First-principles data

Within PBE, La2YAl3O9 in P4/mmm (+1.5% biaxial strain in the (001) plane) (remark: doubtful) is found to have a direction-averaged hole mass m_h (harmonic mean) of 0.935 mₑ.
Within PBEsol, MgZn5S6 in P3m1 is found to have a calculated smallest direct gap of 2.157 eV.
Na2TaNbO6 in Pm was studied in MACE-MPA-0+D3(BJ) (machine-learned potential) (remark: doubtful), where its formation energy per atom equals -2.72 eV per atom.
Co4Al3Si in R3 (+0.8% biaxial strain in the (0001) plane) was studied in PBE, where its volume equals 12.0 Å3/atom.
Within PBEsol, Cr1 O3 Pr1 in Pm-3m, No. 221 is found to have a volume of 10.9 Å3/atom. In the lab, it shows a volume of 11.77 Å³/atom (diffraction).
Within PBEsol, WSiO4 in F-43m is found to have a minimum optical phonon frequency ω_min at the Γ point (imaginary modes negative) of 66.92 cm-1.
Within PBE, Co3 Pt2 W5 in P4/mmm, No. 123 (on the lattice of Fe5Co3Pt2) is found to have a density of states within about 0.2 eV of the Fermi energy of 1.123 states/eV per atom.
A sheet of SnPtS3Se (+3% uniaxial strain along a shortest lattice vector) was studied in PBE0@PBE (remark: doubtful), where its CBM depth below vacuum equals 4.55 eV.
Within LDA, Mo1 Re1 S2 Se2 in Cm, No. 8 (-0.8% uniaxial strain along [010]) is found to have a density of states within about 0.4 eV of the Fermi energy of 0.389 states/eV per atom.
Within r2SCAN, Li3 Sb1 in P4/mmm, No. 123 is found to have a volume of 18.5 Å3/atom. Experiment gives Li3 Sb1 (Fm-3m) a volume of 17.64 Å³/atom (diffraction).
Within vdW-DF-cx, Ge2 Ni1 Pt3 Si2 in Pm, No. 6 (+1.6% biaxial strain in the (010) plane, other dimensions held) is found to have a density of states within about 0.2 eV of the Fermi energy of 0.304 states/eV per atom, a strain-induced change in total energy of 8.277 meV atom⁻¹ and a mean in-plane stress (negative in compression) of 5.231 GPa.
Within PET-OMat-S (machine-learned potential), N1 W1 in P6₃/mmc, No. 194 (+3% biaxial strain in the (0001) plane) is found to have a volume of 10.7 Å3/atom. Experiment gives unstrained N1 W1 (P-6m2) a volume of 10.23 Å³/atom (diffraction).